Calculated properties

We ran PBEsol on Y$_{3}$BiO$_{6}$ in Ia$\bar{3}$ and found that its formation energy is -3.0 eV/atom.

When Ca6Sc2O9 in P-3m1 is calculated with r²SCAN, the volume is 13 Å³/atom.

When ZrSe$_{3}$ in P2$_{1}$/m is calculated with optB86b-vdW, the net magnetic moment is 0.0 μB/atom.

When LiYMg$_{6}$ in P$\bar{4}$3m is calculated with r²SCAN, the bulk modulus is 35 GPa.

When Li$_{2}$GeSe$_{3}$ in Cmc2$_{1}$ is calculated with r2SCAN+rVV10, the bulk modulus is 29 GPa.

When a (100)-oriented ZnNi$_{3}$O$_{4}$ surface in I4/mmm (slab: large) is calculated with the study of adsorption in HSE06 (starting from r2SCAN's structures), the adsorption energy of OH by HSE06 is 1.96 eV.

We ran PBEsol on HfGaGe in Cmcm and found that its bulk modulus is 118 GPa.

We ran r2SCAN+U on CdFe$_{16}$Ge$_{7}$O$_{32}$ in Cm and found that its volume is 11 Å³/atom.

When PdSc$_{32}$Se$_{32}$S$_{15}$ in Cm is calculated with r2SCANh, the net magnetic moment is 0.0 μB/atom.

When CrMoO$_{4}$ in C2/m is calculated with r2SCAN+U, the formation energy is -2.1 eV/atom.

When Zr$_{2}$GeO$_{6}$ in C2/c is calculated with r²SCAN, the calculated band gap is 4.5 eV.

When Sr$_{6}$Mg$_{13}$Sb$_{13}$ in P$\bar{3}$ is calculated with r²SCAN, the shear modulus is 24 GPa and the Young's modulus is 59 GPa.

When Ba$_{3}$AlO$_{3}$NH$_{2}$ in Fmm2 is calculated with r2SCAN+rVV10, the formation energy is -2.2 eV/atom.

We ran r2SCAN+U on AgMg8Ni15O24 in Cm (remark: the magnetic order is undecided) and found that its largest atomic moment is 1.67 μB, its magnetisation is 0.03 T and its lead of parallel spins over the best other order is -71 meV per magnetic atom.

We ran r²SCAN on ordered Hf$_{0.5}$Ti$_{0.5}$O$_{2}$ in I4$_{1}$md and found that its density is 7.00 g/cm³, its energy above competing phases is 50 meV/atom and its cohesive energy is 7.25 eV/atom. In the lab, Hf0.5Ti0.5O2 (Pbcn) shows a density of 7.21 g/cm³.

We ran r2SCAN+rVV10 on Cd$_{5}$Zn(SH)S$_{5}$Cl in Pmn2$_{1}$ and found that its density is 4.37 g/cm³, its energy above competing phases is 31 meV/atom and its cohesive energy is 2.97 eV/atom.

We ran r2SCAN+rVV10, with faces that a learned potential relaxed and DFT didn't on NaLiGe2N2 in P63/mmc (face: (0 0 1)) and found that its formation energy of a 5 nm particle, from slabs that a learned potential relaxed and DFT didn't is -0.217 eV per atom.

When Ba$_{8}$Zr$_{3}$TiSe$_{2}$S$_{14}$ in C2/m is calculated with vdW-DF3-opt2, the net magnetic moment is 0.0 μB/atom.

We ran r²SCAN on a (100)-oriented Li$_{7}$Ag$_{32}$AuF$_{40}$ surface in P2 and found that its surface energy is 0.5 J/m2.

When a (001)-oriented PdSnTe surface in Pbca (slab: large) is calculated with RPBE, the adsorption energy of C by RPBE is 4.80 eV, the adsorption energy of CH3 by RPBE is 1.31 eV and the adsorption energy of C less that of CH3 by RPBE is 3.49 eV.

We ran r2SCAN+rVV10 on La$_{5}$Bi$_{3}$ in P6$_{3}$/mcm and found that its volume is 34 Å³/atom.

When a (01$\bar{1}$2)-oriented Ca$_{3}$PtO$_{6}$ surface in R$\bar{3}$ is calculated with r²SCAN, the work function is 4.4 eV.

When a (013)-oriented NbCoP surface in Pnma is calculated with r²SCAN, the surface energy is 2.2 J/m2.

When CsCuMgTe$_{2}$ in I$\bar{4}$m2 is calculated with r2SCAN+rVV10, the formation energy is -0.9 eV/atom.

When LaIr$_{4}$Sn$_{3}$Sb$_{9}$ in R3 is calculated with r2SCAN+rVV10, the energy above competing phases is -18 meV/atom.

We ran r²SCAN on the (001) surface of Sr16Bi8Sc6InRhO48 in P-1 and found that its surface energy is 1.1 J/m2.

We ran r²SCAN on the (3-1-24) surface of Ta13ZnC14 in R-3 and found that its work function is 3.6 eV.

We ran r2SCAN+rVV10 on Bi$_{2}$O$_{3}$ in Pa$\bar{3}$ and found that its bulk modulus is 48 GPa. As measured, Bi2O3 (alpha, monoclinic, P21/c) has a bulk modulus of 85.4 GPa (powder, 300 K, high-pressure synchrotron XRD).

When the (10-11) surface of LuReC2 in P63/mmc is calculated with r²SCAN, the surface energy is 2.4 J/m2.

When Ga2Si3O9 in P-1 is calculated with derived from a search for surface states (r2SCAN) (remark: may differ on a face or cut of like energy), the share of the crystal's semilocal gap that the face keeps is 75 %.

When a (0001)-oriented Dy$_{3}$CdO$_{2}$(BH$_{4}$)$_{2}$Br$_{4}$F surface in P3 (against: GaAs) is calculated with band alignment (HSE06, as a correction to r2SCAN+rVV10) (remark: 4f levels left out), the barrier for electrons from GaAs by HSE06 at the most stable face is 0.58 eV, the barrier for holes from GaAs by HSE06 at the most stable face is 2.65 eV and the limiting barrier from GaAs by HSE06 is 0.58 eV.

We ran optB86b-vdW on CsLiO in Pnma and found that its volume is 19 Å³/atom.